Crystal, Space group, Case, Method, Remark, Result, expt.
CdZn3SeTe3, R3m, "Ga substituting for Cd, 1 in 4", HSE06, -, calculated widest band gap in the vicinity of the Fermi level 0.913 eV; calculated energy separation between the highest filled and lowest empty states 0.000 eV, -
BaMg2Sb2, C2/c, -, HISS, -, calculated widest band gap in the vicinity of the Fermi level 1.853 eV; calculated energy separation between the highest filled and lowest empty states 1.853 eV, -
SiSe2, P21/c, "Bi substituting for Se (site 2 of 4), 1 in 16", HSE06+D3(BJ), doubtful, calculated widest band gap in the vicinity of the Fermi level 0.961 eV, undoped SiSe2 (phase not stated): band gap 2.4 eV
TiS3, P21/m, "Co substituting for Ti, 12.5% Co", r²SCAN, -, calculated widest band gap in the vicinity of the Fermi level 0.289 eV; calculated energy separation between the highest filled and lowest empty states 0.289 eV, "undoped TiS3 (P21/m): band gap 0.9 eV (77 K, photocurrent spectroscopy)"
RaHN, "I4mm, No. 107", "neutral native hydrogen interstitial, 24 atoms/cell", DD-PBE0, doubtful, calculated widest band gap in the vicinity of the Fermi level 1.134 eV, -
pyrochlore lanthanum stannate, -, -, PBE0, -, calculated widest band gap in the vicinity of the Fermi level 5.139 eV; calculated energy separation between the highest filled and lowest empty states 5.139 eV, band gap 4.3 eV (pyrochlore)
In7P6As, "R3m, No. 160", -, HSE06, -, calculated widest band gap in the vicinity of the Fermi level 1.146 eV; calculated energy separation between the highest filled and lowest empty states 1.146 eV, -
InGa3AlP5, "Imm2, No. 44", "arsenic substitutional on phosphorus (site 3 of 5), 10% As substitution", DSH, -, calculated widest band gap in the vicinity of the Fermi level 2.145 eV; calculated energy separation between the highest filled and lowest empty states 2.145 eV, -
Rb2Sb2SSe3, "P1, No. 1", "bismuth substitutional on selenium (site 2 of 3), sublattice concentration 1/12", r2SCAN0, "doubtful: the k-mesh, or the interpolation on it, may be too coarse", calculated widest band gap in the vicinity of the Fermi level 1.597 eV; calculated energy separation between the highest filled and lowest empty states 1.597 eV, -
In2Ga3Al3P8, "Pm, No. 6", "titanium substitutional on aluminum (site 2 of 3), sublattice concentration 1/6", PBEsol, -, calculated widest band gap in the vicinity of the Fermi level 0.680 eV; calculated energy separation between the highest filled and lowest empty states 0.000 eV, -
CdZn3Te4, "P-4m2, No. 115", -, HSE06, -, calculated widest band gap in the vicinity of the Fermi level 1.953 eV; calculated energy separation between the highest filled and lowest empty states 1.953 eV, -
Rb2AgVSe4, Fddd, -, HSEsol, -, calculated widest band gap in the vicinity of the Fermi level 1.977 eV; calculated energy separation between the highest filled and lowest empty states 1.977 eV, -
Mg2VI6, "P-1, No. 2", "chlorine substitutional on iodine (next to 3 Mg), sublattice concentration 1/24", rVV10, -, calculated widest band gap in the vicinity of the Fermi level 1.300 eV; calculated energy separation between the highest filled and lowest empty states 1.300 eV, -
CsKZnSn, "Ama2, No. 40", -, HSE06, -, calculated widest band gap in the vicinity of the Fermi level 0.988 eV; calculated energy separation between the highest filled and lowest empty states 0.988 eV, -
Na3BS3 (sodium orthothioborate), "C2/c, No. 15", -, DD-r2SCANH, -, calculated widest band gap in the vicinity of the Fermi level 4.923 eV; calculated energy separation between the highest filled and lowest empty states 4.923 eV, -
Cs2Hg3Se4, "C2/m, No. 12", -, HSE06, -, calculated widest band gap in the vicinity of the Fermi level 2.165 eV; calculated energy separation between the highest filled and lowest empty states 2.165 eV, Cs2Hg3Se4 (Ibam): band gap 2.6 eV
rhombohedral potassium niobate, "R3m, No. 160", "vanadium substitutional on niobium, 25% V substitution", PBEsol, -, calculated widest band gap in the vicinity of the Fermi level 2.096 eV; calculated energy separation between the highest filled and lowest empty states 2.096 eV, -
hexagonal zinc selenide, -, -, revPBE0, -, calculated widest band gap in the vicinity of the Fermi level 3.036 eV; calculated energy separation between the highest filled and lowest empty states 3.036 eV, band gap 2.79 eV (hexagonal)
half-Heusler ZrPdGe, "F-43m, No. 216", "platinum substitutional on palladium, sublattice concentration 1/16", HSE06, -, calculated widest band gap in the vicinity of the Fermi level 0.870 eV; calculated energy separation between the highest filled and lowest empty states 0.870 eV, -
ullmannite-type IrBiTe, -, "neutral missing tellurium atom, 48 atoms/cell", HSE06, -, calculated widest band gap in the vicinity of the Fermi level 0.510 eV; calculated energy separation between the highest filled and lowest empty states 0.510 eV, -
Ba3Sc4O9, "R-3m, No. 166", "rubidium substitutional on barium (9-fold site), 8.33% Rb substitution", r2SCAN+D3(BJ)-ATM, "doubtful: the moment doesn't fit the electron count, so bands are partly filled on this k-mesh", calculated widest band gap in the vicinity of the Fermi level 4.027 eV; calculated energy separation between the highest filled and lowest empty states 0.000 eV, -
Ta2O5 (tantalum pentoxide), "Cmmm, No. 65", "neutral native oxygen interstitial, 28 atoms/cell", HSE06@PBE, -, calculated widest band gap in the vicinity of the Fermi level 4.055 eV; calculated energy separation between the highest filled and lowest empty states 4.055 eV, undoped Ta2O5 (phase not stated): band gap 4.0 eV
LiUBO5, "P21/c, No. 14", -, r²SCAN, -, calculated widest band gap in the vicinity of the Fermi level 2.388 eV; calculated energy separation between the highest filled and lowest empty states 2.388 eV, -
InGa2Te3, -, "neutral missing tellurium atom (site 6 of 6) in a sheet, 36 atoms/cell", HSE06, -, calculated widest band gap in the vicinity of the Fermi level 1.493 eV; calculated energy separation between the highest filled and lowest empty states 1.493 eV, -